GaS (C2/m, #12), 2D form, 1 layer | HSE06+D3(BJ) | calculated electronic band gap 3.32 eV [experimental value: GaS (beta-GaS, hexagonal layered, P63/mmc): band gap = 2.44 eV (few layers, 10.3 nm, spectroscopic imaging ellipsometry)]
HfO₈TiZr₂ (Imm2, #44) | HSE | calculated electronic band gap 4.14 eV
Al₃Cu₃Ni₂ (P-62m, #189), (10-10) face, 11.2 Å film | HSE | calculated electronic band gap 0.00 eV
HfNbS₂Te₂ (P2/m, #10), 2D form, 1 layer | LDA | calculated electronic band gap 0.00 eV
I₅InTl₄ (Immm, #71), (010) face, 3.4 Å film | r²SCAN | calculated electronic band gap 2.84 eV
CuSbSe₃Sn (P2₁/m, #11), (010) face, 4.0 Å film | GGA-PBEsol | calculated electronic band gap 0.73 eV
La₈P₄S₃ (C2/m, #12) | r²SCAN | calculated electronic band gap 0.00 eV
MoReS₂Te₂ (Imm2, #44), (110) face, 15.0 Å film | LDA | calculated electronic band gap 0.00 eV
CdSnTe₄Zn₂ (I-4, #82), (100) face, 13.0 Å film | GGA-PBEsol (remark: doubtful: the cells may differ in a second way, such as a distortion that only some of them made, so their differences needn't come from the stated change) | calculated electronic band gap 0.77 eV
LaPt₂Zn₂ (I4/mmm, #139), (100) face, 6.0 Å film | HISS | calculated electronic band gap 0.00 eV
Ga₂NiSc (Cmcm, #63), (010) face, 14.2 Å film | r²SCAN | calculated electronic band gap 0.00 eV
orthorhombic AlPdY | HSE | calculated electronic band gap 0.00 eV
NbMn4P2 (P42/mnm), (100) surface, 6.7 Å film | PBEsol+DMFT | calculated electronic band gap 0.00 eV
AuSn₄, (001)-oriented film, about 10 Å thick, with In for the outermost Sn | optB86b-vdW | calculated electronic band gap 0.00 eV
Co₂Rb₂RhS₄ (Fmmm, #69), (110) face, 9.8 Å film | r²SCAN | calculated electronic band gap 0.52 eV
AlBaCu₂ (Pmmn, #59), (010) face, 3.5 Å film | vdW-DF2 | calculated electronic band gap 0.00 eV
Cu₂Li₃O₄ (C2/m, #12) | BEEF-vdW | calculated electronic band gap 0.00 eV
MnBe3Se4 (P-43m) | HSE (remark: not the ground state) | calculated electronic band gap 2.74 eV
IrPdGe2 (Pmn21), (010) surface, 11.1 Å film | HSE | calculated electronic band gap 0.00 eV
Fe₄Ge₂Hf (P4₂/mnm, #136), (100) face, 6.9 Å film | HSE12s | calculated electronic band gap 0.00 eV
Li2S (Pnma), (010) surface, 9.4 Å film | HSE | calculated electronic band gap 4.07 eV
Cu₂HgSSe₃Si (Cm, #8), (010) face, 4.0 Å film | MS-PBEl | calculated electronic band gap 1.47 eV
Zr6Ga2Al (P-62m), (10-10) surface, 13.0 Å film | r²SCAN | calculated electronic band gap 0.00 eV
MgO₆TaV (Cm, #8) | GW (G0W0@r²SCAN) | calculated electronic band gap 4.37 eV
Ga5N3As2 (C2) | PBE0 | calculated electronic band gap 2.09 eV
In₂MgP₂ (P6₃/mmc, #194), (10-10) face, 10.2 Å film | HSE | calculated electronic band gap 0.00 eV
Au₂GaZr, (110)-oriented film, about 9 Å thick | HSE | calculated electronic band gap 0.00 eV
Al₃As₄In (P3m1, #156) | HLE16 | calculated electronic band gap 1.31 eV
AgMo₅ (C2/m, #12), (100) face, 7.7 Å film | r²SCAN+SOC | calculated electronic band gap 0.00 eV
I₆Li₂Se (R-3, #148), 2D form, 1 layer | r²SCAN+D4 | calculated electronic band gap 2.08 eV
Cu₄Pd₅ (I4/mmm, #139) | HSE | calculated electronic band gap 0.00 eV
Se₃Sn₂ (R-3c, #167), (0001) face, 13.0 Å film | HSEsol | calculated electronic band gap 0.61 eV